Formula	Space group	System	experimental value	Theory	Remark	Result
BaCuCrF6	C2	-	-	MS2	-	calculated band gap Eg 1.3 eV
ZnNiMn2C	P4/mmm	-	-	PET-OMat-S (machine-learned potential)	without LO-TO splitting	highest-frequency Γ mode without LO–TO splitting 675 1/cm
Sn	R-3m	-	Sn (α, Fd-3m): band gap = 0.0 eV (300 K)	hybrid DFT (HSE06)	-	calculated band gap Eg 0.0 eV
Sc2CoAlO6	R3	-	-	SevenNet-l3i5 (machine-learned potential)	-	incompressibility 163 GPa
CdHgS2	Pna21	-1.5% biaxial strain in the (001) plane	-	hybrid DFT (HSE06)	-	calculated band gap Eg 1.3 eV
SrCd4Ge3	P4/mmm	-	-	SevenNet-0 (machine-learned potential)	-	min. optical phonon freq. at Γ (imag. as negative) 16.92 1/cm
CF2O3S2	P3_121	-	-	rev-vdW-DF2	-	volume per atom 14 Å³/atom
Ta2SrSb2O11	Cm	-	-	DFT (r2SCAN)	-	formation energy from the elements -2.4 eV atom⁻¹
MnUBa2S6	Fm-3m	uniaxial [110] strain of +1%	-	DFT (PBEsol)	-	maximum site-projected spin moment 3.646 μB; elastic strain energy 0.530 meV per atom; uniaxial normal stress (compression negative) 0.710 GPa
RbNa5As2	Immm	-0.5% biaxial strain in the (010) plane	-	PET-OMat-S (machine-learned potential)	-	volume per atom 33 Å³/atom
CdCa2H6	I4/mmm	-	-	SevenNet-l3i5 (machine-learned potential)	doubtful: it relaxed to a cell whose proportions differ from the given one's by over 8%	formation energy from the elements -0.2 eV atom⁻¹
GeTe	I4/mmm	-	GeTe (Fm-3m): volume = 27.16 Å³/atom (diffraction)	SCAN+rVV10	-	volume per atom 25 Å³/atom
Tl2Pt3SeS	R3m	-	-	BLYP	-	N(E) within ~0.2 eV of EF 0.663 states/eV per atom
Hf2GaRbO6	P4/mmm	(110) biaxial strain, ε = +3%	-	DFT (PBEsol)	-	⟨σ∥⟩ (tension positive) 8.625 GPa
Bi4As2Se3	P-3m1	uniaxial [1-100] strain of +1.5%	-	HSE06+D3	-	mean transverse strain ε_trans -0.438 %
Co3Re	P6_3/mmc	at the lattice parameters of ReIr3	-	DFT (PBEsol)	-	incompressibility 36 GPa
Pt2PdCo2	C2/m	-	-	EAM (force field)	-	min. optical phonon freq. at Γ (imag. as negative) 84.15 1/cm
GaCu2Fe	P4/mmm	-	-	DFT (PBEsol)	-	net spin moment 0.4 μB per atom
In3KAs2Se2	P-4m2	-	-	DFT (r2SCAN)	without LO-TO splitting	highest-frequency Γ mode without LO–TO splitting 229 1/cm
MgB4	Pnma	+1.2% biaxial strain in the (001) plane	-	DFT (PBEsol)	-	elastic strain energy 2.321 meV per atom; ⟨σ∥⟩ (tension positive) 3.551 GPa
In2GaSbN4	Amm2	-	-	hybrid DFT (HSE06)	-	calculated band gap Eg 0.0 eV
Pd2Ru3Sc6	Immm	-	-	hybrid DFT (HSE06)	-	volume per atom 18 Å³/atom
TiBa2O4	I4/mmm	-	-	TASK	-	calculated direct band gap 2.863 eV
EuLi2GeS4	I-42m	(100) biaxial strain, ε = -0.75%	-	DFT (PBEsol)	-	net spin moment 0.9 μB per atom
NiLaO2	P4/mmm	+2.4% [001] uniaxial strain, lateral dimensions fixed	-	DFT (PBEsol)	-	net spin moment 0.0 μB per atom
MnB4	Immm	spiral magnetic structure, 120° turn angle	MnB4 (C2/m): volume = 7.33 Å³/atom (diffraction)	r²SCAN+rVV10	-	volume per atom 7 Å³/atom
C6H9N3S2	P2_1	(001) biaxial strain, ε = -3%	-	rVV10	-	calculated band gap Eg 1.6 eV
Pd8Ru	I4/mmm	-	-	PET-OMat-S (machine-learned potential)	-	incompressibility 150 GPa
CO2	P42/mnm	at 4 GPa	CO2 (Pa-3) at ambient pressure: volume = 14.82 Å³/atom (150 K, diffraction)	r²SCAN+D3(BJ)	-	volume per atom 11 Å³/atom
C6H12N3OP	R3m	-	volume = 7.89 Å³/atom (diffraction)	r²SCAN+rVV10	-	volume per atom 8 Å³/atom
B2PN	Amm2	-	-	rev-vdW-DF2	doubtful: the gap is so narrow that the bands may be inverted	electron effective mass m* 0.42 mₑ
Cu6SnGe	P4/mmm	-	-	r²SCAN+rVV10	-	N(E) within ~0.2 eV of EF 0.287 states/eV per atom